Computed values

Formula & Symmetry & Case & Method & Remark & ω$_{max}$(Γ) [cm^-1] & observed \\
\hline
Cs$_{2}$Sn$_{2}$Cl$_{3}$I$_{3}$ & P-4m2 & - & MACE-MPA-0 (machine-learned potential) & without LO-TO splitting & 197 & - \\
ThCr2Si2-type YIr$_{2}$Si$_{2}$ & - & under 3 GPa pressure & DFT (r2SCAN) & without LO-TO splitting & 502 & - \\
BaLa$_{2}$HfO$_{6}$ & R32 & - & MACE-MPA-0 (machine-learned potential) & without LO-TO splitting & 666 & - \\
Al$_{2}$PAs & R3m & - & PET-OMat-S (machine-learned potential) & without LO-TO splitting & 434 & - \\
PbFCl-type ZrOS & - & [110] axis strained by -3%, remaining dimensions unchanged & DFT (r2SCAN) & without LO-TO splitting & 622 & - \\
aluminium trichloride & C2/m & -0.75% equibiaxial strain in (001) & PBE+D3(BJ) & without LO-TO splitting & 446 & - \\
alpha-quartz SiO2 & P3121 & -1.5% biaxial strain in the (0001) plane & DFT-PBE & without LO-TO splitting & 1125 & unstrained SiO2 (P3221): highest zone-centre phonon = 1157 cm⁻¹ (1.5 K, infrared reflectivity fit) \\
wurtzite AlN & P63mc & on the lattice of WN & DFT-PBE & without LO-TO splitting & 881 & AlN (F-43m): highest zone-centre phonon = 646 cm⁻¹ (film, infrared spectroscopic ellipsometry) \\